Computed values

We ran r2SCAN on KFeNiAs2 [P4/nmm] and found that its volume per atom is 21 Å³ per atom. When GaO₃H₃ [R3c] is calculated with r2SCAN+rVV10, the volume per atom is 7 Å³ per atom. We ran r2SCAN+U on Co₃MgLi₂O₈ [C2/m] and found that its volume per atom is 10 Å³ per atom. We ran r2SCAN+U on lithium ferrite [P4₃32] and found that its volume per atom is 10 Å³ per atom. When it is measured, the volume is 10.28 Å³/atom (diffraction). We ran r2SCAN on NaAuI₄O₁₂ [P1] and found that its volume per atom is 16 Å³ per atom. Experimentally, it has a volume of 15.52 Å³/atom (293 K, diffraction). We ran r2SCAN+rVV10 on Bi₂Au₃NaK₂ [R3m] and found that its volume per atom is 28 Å³ per atom. When Ag3Au2In5Se10 [C2] is calculated with r2SCAN+rVV10, the volume per atom is 27 Å³ per atom. We ran r2SCAN+U on ε-FeO(OH) [Pmn21] and found that its volume per atom is 8 Å³ per atom. As measured, it has a volume of 8.19 Å³/atom (diffraction).